Calculated properties

With DFT (LDA), we obtain for In3GaSe4 (indium gallium selenide) in P3m1 (remark: doubtful: it includes the strain energy of another functional's geometry) a ΔE_f of -0.50 eV per atom.
With DFT (LDA), we obtain for InGaAl6N8 (indium gallium aluminum nitride) in Pm (uniaxially strained by +2.4% along [010]) a theoretical smallest direct gap of 2.663 eV.
With DFT (LDA), we obtain for Sn2ZrTe3S2Se in P3m1 (remark: doubtful: it includes the strain energy of another functional's geometry) a ΔE_f of -0.55 eV per atom.
With DFT-PBE, we obtain for Li2GeTeO6 in R3 an electron band mass of 0.55 m_e.
In experiments on unstrained ZnSe (F-43m), the band gap is 2.7 eV (bulk). With DFT (LDA), we obtain for ZnSe (zinc selenide) ((001) in-plane biaxial strain of -4.5%, no out-of-plane cell relaxation) a theoretical energy band gap of 1.19 eV.
With DFT (LDA), we obtain for CoCuAl intermetallic in F-43m (under biaxial strain of +1.5% in the (111) plane) a magnetic moment of 0.19 μ_B/atom.
Calculations on SrCu2O2 (strontium copper oxide) in I41/amd with DFT-PBE (remark: without LO-TO splitting) yield a highest Γ-point phonon frequency of 579 cm^-1.
Calculations on BaSrZrNbO6 in P4mm (+1.2% biaxial strain in the (100) plane) with DFT-PBE yield a density of states N(E) averaged over approximately E_F ± 0.2 eV of 0.241 states/eV per atom, a total energy per atom referenced to zero strain of 3.878 meV atom⁻¹ and an average in-plane stress (tensile positive) of 3.829 GPa.
With mBJ, we obtain for ZnSiN2 in P3m1 an electron band mass of 0.30 m_e.
In the lab, HgTe (F-43m) shows a Poisson's ratio of 0.344 (isotropic average of measured elastic constants), a longitudinal speed of sound of 2.76 km/s (298 K) and a Debye temperature of 147 K. With DFT-PBEsol, we obtain for cinnabar-type HgTe an elastic stiffness constant C33 of 56.33 GPa, an elastic stiffness constant C44 of 18.33 GPa, a Poisson's ratio from the Hill-averaged bulk and shear moduli of 0.296, a longitudinal sound speed in the polycrystalline material of 2.380 km s⁻¹, a S-wave velocity of the polycrystalline material of 1.282 km s⁻¹ and a Debye temperature from elastic constants of 137.2 K.
Calculations on NaLiMn2S4 in Pm (-4.5% biaxial strain in the (001) plane) with DFT-PBE yield a magnetic moment of 1.00 μ_B/atom.
With AM05, we obtain for BaCaRuO4 (barium calcium ruthenium oxide) in I4mm (under biaxial strain of -2% in the (001) plane) a density of states N(E) averaged over approximately E_F ± 0.2 eV of 0.445 states/eV per atom.
With SevenNet-0 (machine-learned potential), we obtain for CdZnO2 (cadmium zinc oxide) in R3m a ΔE_f of -1.21 eV per atom.
Calculations on a sheet of InS (+0.5% biaxial strain in its plane) with HSE06@PBE yield a theoretical smallest direct gap of 2.910 eV.
Calculations on delafossite CuYO2 in R-3m with vdW-DF-cx (remark: doubtful) yield a reciprocal of the direction-averaged inverse hole effective mass of 1.663 m_e.
Calculations on HfZrTiN3 (hafnium zirconium titanium nitride) in P3m1 (under biaxial strain of -1.5% in the (0001) plane) with DFT-PBEsol yield a (0001) out-of-plane strain of 1.328 %.